YRbTe2 (P63/mmc) was studied in r2SCAN+rVV10, where its volume equals 37 Å³/atom.

Pd5Li2Si (Cmcm) was studied in r2SCAN, where its volume equals 14 Å³/atom.

Zr18B36C (Cmmm) (treated as non-magnetic) was studied in r2SCAN, where its volume equals 10 Å³/atom.

Pb2In2Sc5 (Cmce) was studied in r2SCAN, where its volume equals 25 Å³/atom.

Within r2SCAN, Hf36F (P-3m1) (no spin) is found to have a volume of 22 Å³/atom.

V7HfSr32N32 (P1) was studied in r2SCAN, where its volume equals 19 Å³/atom.

In2ScSe4 (R-3m) was studied in rev-vdW-DF2, where its volume equals 28 Å³/atom.

Within r2SCAN, Au5Cr (Cmmm) is found to have a volume of 17 Å³/atom.

Within r2SCAN+rVV10, Ga3RuHo (Pm-3m) is found to have a volume of 17 Å³/atom.

Within r2SCAN+rVV10, Sc5As2S (Pnma) is found to have a volume of 19 Å³/atom.

Within r2SCAN, Nb5Al2C3 (R-3m) is found to have a volume of 14 Å³/atom.

AlCd2AgS4 (I-42m) was studied in HSE06, where its volume equals 23 Å³/atom.

BaIrAl3 (Imma) was studied in r2SCAN+rVV10, where its volume equals 22 Å³/atom.

Within r2SCAN+rVV10, Sc3Si5 (P-62m) is found to have a volume of 17 Å³/atom.

D019 GaTi3 (P63/mmc) (treated as non-magnetic) was studied in r2SCAN, where its volume equals 16 Å³/atom. As measured, GaTi3 (P63/mmc) has a volume of 16.54 Å³/atom (diffraction).

Within PBEsol, GaCoCe (C2/m) is found to have a volume of 18 Å³/atom.